Calculated properties

* SrMgPtO4 (space group Pnma, orthorhombic): r2SCAN magnetic moment 0.00 μB/atom
* BaSr3Zn4Sn19 (space group R3m, rhombohedral): r2SCAN+rVV10 formation energy per atom -0.25 eV/atom
* WReB4 (space group Pmm2): r2SCAN atomic volume 9.3 Å^3/atom
* Li5Si2B12 (space group P21/m, monoclinic): time-dependent r2SCAN main peak position of the TDDFT energy-loss function 19.0 eV
* CdAs4 (space group P21/c): r2SCAN+rVV10 atomic volume 24.1 Å^3/atom
* Cs6Sr2Si2S8IBr (space group P21, monoclinic): r2SCAN density ρ 3.55 g/cm^3, energy above the convex hull of competing phases 19 meV/atom, crystal binding energy relative to isolated atoms 3.82 eV/atom
* MgCdGe2As4 (space group I-4, tetragonal), wavelength: 670, thickness: 2500, diameter: 30, bias: 5, gap: HSE06, bands: semilocal: a photodiode's simulation (drift-diffusion, with HSE06's gap and AMSET on r2SCAN's bands) photodiode 3 dB bandwidth 32.03 GHz, QE at 670 nm 100 %, bandwidth-efficiency product 32.03 GHz, saturation photocurrent density 3273.4 A/cm²
* NbCo (space group Pm-3m, cubic): r2SCAN bulk modulus B 195 GPa
* awaruite (FeNi3): r2SCAN density ρ 8.89 g/cm^3, energy above the convex hull of competing phases -29 meV/atom, crystal binding energy relative to isolated atoms 4.77 eV/atom, D(E_F) 0.60 per eV per atom
* MgAl2S4 (space group R-3m): r2SCAN with the gap of HSE06, with independent particles largest principal static electronic refractive index n(0) 2.23, single-oscillator energy E_0 7.4 eV
* Mg9Ni16O32 (space group R3, rhombohedral), temperature: 300: Boltzmann equation in r2SCAN+U mode-averaged phonon linewidth normalized by frequency at 300 K in r2SCAN with a Hubbard U correction 1.2 %, relative coherence contribution to the lattice thermal conductivity at 300 K (r2SCAN+U) 10 %
* Ba6CeO8 (space group Fm-3m, cubic): a learned potential, Reuss's bound at 300 K, on a structure that the potential relaxed and DFT didn't MLFF Reuss bound on the bulk modulus at T = 300 K 74.7 GPa
* Na8CdPdSc4O12 (space group P-1, triclinic): the Bethe-Salpeter equation (on r2SCAN's bands) Bethe-Salpeter binding energy E_b of the first singlet exciton 2.276 eV, ΔE_ST 433.3 meV, energy spacing from the lowest singlet exciton (S_1) to the first nondark one 1501 meV, energy of the first bright exciton relative to the lowest singlet exciton 2144 meV
* BaSiN2 (space group Cmce), temperature: 300: r2SCAN κ_lat along the highest-conductivity axis (T = 300 K, r²SCAN) 9.72 W/m-K, average LTC at 300 K excluding isotope scattering, from r2SCAN Boltzmann transport calculations 7.67 W/m-K, four-phonon contribution to the total scattering rate of heat-carrying phonons at 300 K (BTE, r2SCAN) 5.5 %, phonon mean free path at 50% cumulative lattice thermal conductivity at 300 K (BTE, r2SCAN) 28.3 nm, lattice thermal conductivity κ_a at 300 K from r2SCAN BTE calculations 9.72 W/m-K, b-axis κ_l at T = 300 K obtained by solving the BTE with the r²SCAN functional 3.75 W/m-K
* BaPbAl4O8 (space group P21): r2SCAN bulk modulus B 83 GPa
* BaSr3Mn4O12 (space group R-3m, rhombohedral): r2SCAN+U atomic volume 11.2 Å^3/atom
* MnIrAl4 (space group Pmmm, orthorhombic): r2SCAN atomic volume 13.9 Å^3/atom
* AlB2 (space group P6/mmm, hexagonal): PBEsol rigidity modulus 124 GPa, modulus of elasticity in tension 305 GPa; vs observed: Young's modulus 412 GPa
* Zn3Be11S13 (space group P1): HSE06 calculated minimum direct energy gap 2.62 eV
* ZnAlON (space group Pmc21, orthorhombic): r2SCANh optical permittivity ε_opt 4.00, minimum optical phonon frequency at q = 0 109 cm^-1, highest Γ-point phonon frequency including LO–TO splitting 917 cm^-1
* delafossite CuScO2 (space group R-3m, rhombohedral): r2SCAN+U magnetic moment 0.00 μB/atom
* NbN (space group P-62m, hexagonal): r2SCAN atomic volume 11.5 Å^3/atom; vs observed: NbN (Fm-3m): volume 10.57 Å³/atom (diffraction)
* Nb3TeIBr3Cl3 (space group P3m1, trigonal): r2SCAN high-frequency dielectric constant ε_∞ (r2SCAN) 6.28
* Lu2CrO6 (space group P42/nnm, tetragonal): r2SCAN density ρ 7.17 g/cm^3, energy above the convex hull of competing phases 5 meV/atom, crystal binding energy relative to isolated atoms 6.21 eV/atom